Computed values

According to PBEsol, at 300 K with vibrations, YAlSi in P-6m2, hexagonal has a finite-temperature volume V at 300 K (DFT-PBEsol, vibrations included) of 19.75 A^3/atom. As measured, YAlSi (Cmcm) has a volume of 19.57 Å³/atom (diffraction).
According to PBEsol, at 300 K with vibrations, praseodymium cobalt oxide in R-3c, rhombohedral has a finite-temperature volume V at 300 K (DFT-PBEsol, vibrations included) of 10.81 A^3/atom. Experiment gives PrCoO3 (Pm-3m) a volume of 10.80 Å³/atom (diffraction).
At the PBEsol, at 300 K with vibrations level, rock-salt ytterbium(II) selenide shows a finite-temperature volume V at 300 K (DFT-PBEsol, vibrations included) of 23.83 A^3/atom. In the lab, YbSe (Fm-3m) shows a volume of 22.67 Å³/atom (diffraction).
At the PBEsol, at 300 K with vibrations level, ScNiC2 in P4/nmm shows a finite-temperature volume V at 300 K (DFT-PBEsol, vibrations included) of 10.09 A^3/atom.
According to PBEsol, at 300 K with vibrations, MgCu4P2 in P4_2/mnm, tetragonal has a finite-temperature volume V at 300 K (DFT-PBEsol, vibrations included) of 13.54 A^3/atom.
According to PBEsol, at 300 K with vibrations, Zr5NiBi3 in P63/mcm has a finite-temperature volume V at 300 K (DFT-PBEsol, vibrations included) of 21.38 A^3/atom.
At the PBEsol, at 300 K with vibrations level, CaPbSn in Cmcm, orthorhombic shows a finite-temperature volume V at 300 K (DFT-PBEsol, vibrations included) of 28.58 A^3/atom.
At the PBEsol, at 300 K with vibrations level, Hf5Ge3C in P6_3/mcm, hexagonal shows a finite-temperature volume V at 300 K (DFT-PBEsol, vibrations included) of 16.81 A^3/atom.
According to PBEsol, at 300 K with vibrations, barium metaniobate in P-3, trigonal has a finite-temperature volume V at 300 K (DFT-PBEsol, vibrations included) of 15.49 A^3/atom. Measurements on BaNb2O6 (P21/c) find a volume of 13.86 Å³/atom (diffraction).
According to PBEsol, at 300 K with vibrations, Zr2BN in R-3m has a finite-temperature volume V at 300 K (DFT-PBEsol, vibrations included) of 12.79 A^3/atom.
According to PBEsol, at 300 K with vibrations, HoRu2Si2 in I4/mmm, tetragonal has a finite-temperature volume V at 300 K (DFT-PBEsol, vibrations included) of 16.25 A^3/atom. In the lab, it shows a volume of 16.37 Å³/atom (diffraction).
According to PBEsol, at 300 K with vibrations, ZrTi2 in P6/mmm, hexagonal has a finite-temperature volume V at 300 K (DFT-PBEsol, vibrations included) of 18.77 A^3/atom.
At the PBEsol, at 300 K with vibrations level, Y2ZnGe2 in P4/mbm shows a finite-temperature volume V at 300 K (DFT-PBEsol, vibrations included) of 20.75 A^3/atom.
According to PBEsol, at 300 K with vibrations, VFeP in Pnma, orthorhombic has a finite-temperature volume V at 300 K (DFT-PBEsol, vibrations included) of 11.18 A^3/atom.
According to PBEsol, at 300 K with vibrations, HoCu2In in Fm-3m, cubic has a finite-temperature volume V at 300 K (DFT-PBEsol, vibrations included) of 17.44 A^3/atom. In experiments on HoCu2In (Fm-3m), the volume is 17.77 Å³/atom (diffraction).
According to PBEsol, at 300 K with vibrations, Sc2HfSnB in P4/mmm, tetragonal has a finite-temperature volume V at 300 K (DFT-PBEsol, vibrations included) of 19.28 A^3/atom.
At the PBEsol, at 300 K with vibrations level, sodium zinc antimonide in P4/nmm, tetragonal shows a finite-temperature volume V at 300 K (DFT-PBEsol, vibrations included) of 24.39 A^3/atom. Measurements on NaZnSb (P4/nmm) find a volume of 24.61 Å³/atom (diffraction).
According to PBEsol, at 300 K with vibrations, YbCuAl in P-62m, hexagonal has a finite-temperature volume V at 300 K (DFT-PBEsol, vibrations included) of 18.55 A^3/atom.
According to PBEsol, at 300 K with vibrations, ScNb4GaSi3 in P2_1, monoclinic has a finite-temperature volume V at 300 K (DFT-PBEsol, vibrations included) of 16.32 A^3/atom.
At the PBEsol, at 300 K with vibrations level, ThRuBN in P4/nmm shows a finite-temperature volume V at 300 K (DFT-PBEsol, vibrations included) of 13.51 A^3/atom.
At the PBEsol, at 300 K with vibrations level, TbRu2P2 in I4/mmm, tetragonal shows a finite-temperature volume V at 300 K (DFT-PBEsol, vibrations included) of 15.42 A^3/atom.
According to PBEsol, at 300 K with vibrations, PaRhSn in F-43m has a finite-temperature volume V at 300 K (DFT-PBEsol, vibrations included) of 23.20 A^3/atom.
According to PBEsol, at 300 K with vibrations, K6Ba3P4 in R3m, rhombohedral has a finite-temperature volume V at 300 K (DFT-PBEsol, vibrations included) of 32.74 A^3/atom.
At the PBEsol, at 300 K with vibrations level, zinc-blende GeSi in F-43m shows a finite-temperature volume V at 300 K (DFT-PBEsol, vibrations included) of 21.39 A^3/atom.